Computed values

intermetallic Tm4RhHg3 (Im-3m) was studied in DFT-r2SCAN (remark: 4f levels left out), where its calculated bandgap equals 0.00 eV. Within DFT-HSE06, orthorhombic dicalcium stannide is found to have a calculated bandgap of 0.27 eV. In experiments on Ca2Sn (Pnma), the band gap is 0.9 eV (298 K, from conductivity slope or optical absorption edge, not stated which). Within DFT-HSE06, rubidium peroxide (P-62m) is found to have a calculated bandgap of 3.80 eV. AgBrF4 (I4/mcm) was studied in r2SCAN+rVV10, where its calculated bandgap equals 1.84 eV. NaTiNSe (Pmmn) was studied in DFT-HSE06, where its calculated bandgap equals 0.55 eV. Pb2GeBr6 (P-31m) was studied in rev-vdW-DF2, where its calculated bandgap equals 2.12 eV. Within DFT-HSE06, tetragonal PbSnF4 (P4/nmm) is found to have a calculated bandgap of 4.31 eV. In experiments on PbSnF4 (fluorite, Fm-3m), the band gap is 3.5 eV (quenched to room temperature). CsGaSiO4 (Pna2_1) was studied in DFT-HSE06, where its calculated bandgap equals 5.90 eV. Within DFT-HSE06, KTiO2F (Pmma) is found to have a calculated bandgap of 3.68 eV. Within DFT-r2SCAN, intermetallic SrInGa (P6_3/mmc) is found to have a calculated bandgap of 0.00 eV. the lead thorium selenide PbThSe (P4/nmm) was studied in DFT-r2SCAN, where its calculated bandgap equals 0.00 eV. Cs2(HF2)Br (C2/m) was studied in DFT-HSE06, where its calculated bandgap equals 5.79 eV. Within DFT-HSE06, the cesium copper sulfide CsCu3S2 (P-3m1) is found to have a calculated bandgap of 2.85 eV. the sodium lutetium germanide NaLuGe (F-43m) was studied in GW (G0W0 from r2SCAN), where its calculated bandgap equals 1.26 eV. Within DFT-r2SCAN, intermetallic MnPt4 (I4/m) is found to have a calculated bandgap of 0.00 eV. intermetallic CaPdIn (Pnma) was studied in DFT-r2SCAN, where its calculated bandgap equals 0.00 eV. LaPS (P21/m) was studied in DFT-HSE06, where its calculated bandgap equals 0.74 eV. Within DFT-HSE06, the barium lanthanum silver telluride BaLaAgTe3 (Cmcm) is found to have a calculated bandgap of 1.61 eV. Na3SbSeS3 (R3m) was studied in DFT-HSE06, where its calculated bandgap equals 2.91 eV. Within DFT-HSE06, PdPtSn2Se2 (P21) is found to have a calculated bandgap of 0.34 eV. the beryllium palladium sulfide Be2PdS3 (P-4m2) was studied in DFT-HSE06, where its calculated bandgap equals 1.47 eV. Within DD-RSH-CAM with spin-orbit coupling, BaAlSiH (P3m1) is found to have a calculated bandgap of 1.14 eV. GeTe3I2 (P-3m1) was studied in DFT-HSE06, where its calculated bandgap equals 1.08 eV. Within r2SCAN+rVV10, LuIr (Cmcm) (no spin) is found to have a calculated bandgap of 0.00 eV. CaSnN2 (P63/mmc) was studied in DD-r2SCANH with spin-orbit coupling, where its calculated bandgap equals 2.97 eV. Measurements on CaSnN2 (R-3m) find a band gap of 2.3 eV (UV-vis diffuse reflectance). the calcium gold chloride CaAu2Cl4 (I4/mcm) was studied in DFT-HSE06, where its calculated bandgap equals 3.54 eV. AlTaO4 (P2/c) was studied in DD-r2SCANH with spin-orbit coupling, where its calculated bandgap equals 6.28 eV. Within G0W0 with spin-orbit coupling, barium tellurite (R3m) is found to have a calculated bandgap of 3.32 eV. As measured, BaTeO3 (P21/m) has an optical gap of 3.8 eV (from a Tauc plot for direct transitions, at an unstated temperature, by diffuse reflectance, on a powder). the mercury aluminum oxide HgAl2O4 (Fd-3m) was studied in DFT-r2SCAN, where its calculated bandgap equals 1.86 eV. Within GW (G0W0 from r2SCAN), boron nitride (P-6m2) is found to have a calculated bandgap of 6.56 eV. Experiment gives it an optical gap of 6.04 eV (deep-UV cryogenic micro-photoluminescence of the exciton). Ca2SbO3(OH)3 (Cm) was studied in DFT-HSE06, where its calculated bandgap equals 5.13 eV. CuAl3P2S2 (Pmn2_1) was studied in DFT-HSE06, where its calculated bandgap equals 2.07 eV.